First-principles data

Calculations on a (110) slab of tetragonal ScHf₄Rh₅ in P4/mmm (6.9 Å slab) with HISS (remark: doubtful: it includes the strain energy of another functional's geometry) yield a surface energy of 1.55 J/m2.

Calculations on rhombohedral RhCo₂Al₄ in R3̄m with PET-OMat-S (machine-learned potential) yield a bulk modulus of 143 GPa.

With r²SCAN, we obtain for rhombohedral KCd₄As₃ in R3̄m a lattice constant a of 4.499 Å and a lattice constant c of 36.19 Å. Experimentally, it has a = 4.471, c = 35.91 Å (200 K, diffraction).

With HSE, we obtain for the (11-20) surface of Rb2LiCoCl6 in P-3m1 (6.8 Å film) a computed smallest direct gap of 3.663 eV.

Calculations on the (100) surface of InGaWO6 in P-421m (7.0 Å film) with HSE (remark: doubtful: the cells may differ in a second way, such as a distortion that only some of them made, so their differences needn't come from the stated change) yield an ionization potential of 8.78 eV.

Calculations on Cu substituting for Zn in Ti3Zn2O in P4132 (1 in 8) with HSE yield a density of states within about 0.4 eV of the Fermi level of 0.656 states/eV per atom.

Calculations on BaPdSeS in P21/m with optPBE-vdW (remark: doubtful: the gap is so narrow that the bands may be inverted) yield an electron effective mass of 0.67 m_e.

With r2SCAN+SOC, we obtain for Ba substituting for Rb in Rb2AcOsO6 in Fm-3m (1 in 8) a substitution energy of -2.93 eV.

Calculations on the Cr_Mo defect in rhombohedral Ta₃W₃Mo in R3m (1 out of 4) with GGA-PBEsol yield a substitution energy of 0.66 eV.

With DFT-LDA, we obtain for Sb substituting for Ge in Na2In2GeSe6 in Cc (1 in 4) (remark: doubtful: it includes the strain energy of another functional's geometry) a substitution energy of 1.25 eV.

With GGA-PBEsol, we obtain for orthorhombic FePd₅ in Cmmm a longitudinal speed of sound in a polycrystal of 5.111 km/s, a transverse speed of sound in a polycrystal of 2.539 km/s and an elastic Debye temperature of 350.4 K.

Calculations on orthorhombic NbMoSe₄ in Pmma with PET-OMat-S (machine-learned potential) (remark: doubtful: it includes the strain energy of another functional's geometry) yield a formation energy of -0.75 eV/atom.